First-principles data

Within DFT (PBEsol), fcc Cu (remark: doubtful) is found to have a K_0 of 179 GPa. In experiments on it, the bulk modulus is 139 GPa (fcc, synchrotron powder XRD under pressure).
Within PET-MAD-S 1.6 (machine-learned potential), ordered Ta0.25Nb0.75N (Pmm2, no. 25) is found to have a K_0 of 239 GPa.
Within DFT (PBE), SiC (Imm2, no. 44) is found to have a K_0 of 183 GPa. In the lab, SiC (zinc blende (3C, beta), F-43m) shows a bulk modulus of 225 GPa (quoted earlier experiment).
B2 CoAl (Pm-3m) was studied in DFT-LDA, where its K_0 equals 208 GPa. In experiments on it, the bulk modulus is 162 GPa.
CdHgSSe (P3m1, no. 156) was studied in vdW-DF-cx, where its K_0 equals 63 GPa.
Within MACE-MPA-0 (machine-learned potential), HfGeN2 (P4/mmm, no. 123) is found to have a K_0 of 163 GPa.
L12 YPt3 (Pm-3m, no. 221) was studied in SevenNet-0 (machine-learned potential), where its K_0 equals 170 GPa.
LuHg (Pm-3m, no. 221) (with the lattice vectors of LuAu) was studied in vdW-DF-cx, where its K_0 equals 134 GPa.
Within PET-OMat-S+D3(BJ) (machine-learned potential), Li2CdSnS4 (I-42m, no. 121) is found to have a K_0 of 43 GPa.
Within DFT (PBEsol), fcc Pd is found to have a K_0 of 205 GPa. When Pd (Fm-3m) is measured, the bulk modulus is 189 GPa (fcc).
rock salt HfN (Fm-3m, no. 225) was studied in DFT-LDA, where its K_0 equals 309 GPa. In the lab, it shows a bulk modulus of 306 GPa (rock salt).
HfNiSi2 (P4/mmm, no. 123) was studied in MACE-MPA-0 (machine-learned potential), where its K_0 equals 175 GPa.
GaB3N3P (Pmm2, no. 25) was studied in PET-OMat-S+D3(BJ) (machine-learned potential), where its K_0 equals 108 GPa.
Within PET-MAD-S 1.6+D3(BJ) (machine-learned potential), AlBNSb (P-6m2, no. 187) is found to have a K_0 of 73 GPa.
Within MACE-MPA-0 (machine-learned potential), ScInO3 (Cm) is found to have a K_0 of 136 GPa.
CuCsClI (P4/mmm) was studied in DFT (PBEsol), where its K_0 equals 15 GPa.